Calculated properties

[vdW-DF-cx] Bi₄SnTe₇ (space group P-3m1): E_f = -0.2 eV/atom; vs expt.: formation enthalpy -255.8 kJ/mol (298 K, EMF)
[PBE] quartz-type BO₄P: calculated electronic band gap = 7.0 eV
[r²SCAN] K₂O₃S (space group P-3m1): V/N = 18 Å3/atom
[r2SCAN+rVV10] Bi₂FO₆Re (space group Cc): E_f = -1.7 eV/atom
[r²SCAN] TeZn: V/N = 29 Å3/atom; vs expt.: volume 28.22 Å³/atom (diffraction)
[r2SCAN+U] Cs4CdNi3F12 (space group R-3m): ρ = 5.21 g cm⁻³, energy relative to the most stable decomposition products = -7 meV per atom
[r2SCAN+rVV10] B₂Be (space group Cmcm): V/N = 8 Å3/atom
[PBE] CaF₅Mo (space group C2/c): ρ = 3.37 g cm⁻³, energy relative to the most stable decomposition products = 65 meV per atom, E_coh = 4.94 eV/atom
[r2SCAN+rVV10] Na₂NbO₆Ru (space group P2₁/c): magnetic moment = 0.0 Bohr magnetons per atom
[HSE06] Ca3(CN2)Te2 (space group C2/m): calculated direct band gap = 3.30 eV
[G0W0 from r2SCAN] BF₃Ga₂O₃ (space group P31c): calculated minimum direct gap minus fundamental gap from G0W0, excluding exciton binding = 0.13 eV
[HSE06] LiS₂Tm (space group R-3m): ρ = 5.08 g cm⁻³, energy relative to the most stable decomposition products = -59 meV per atom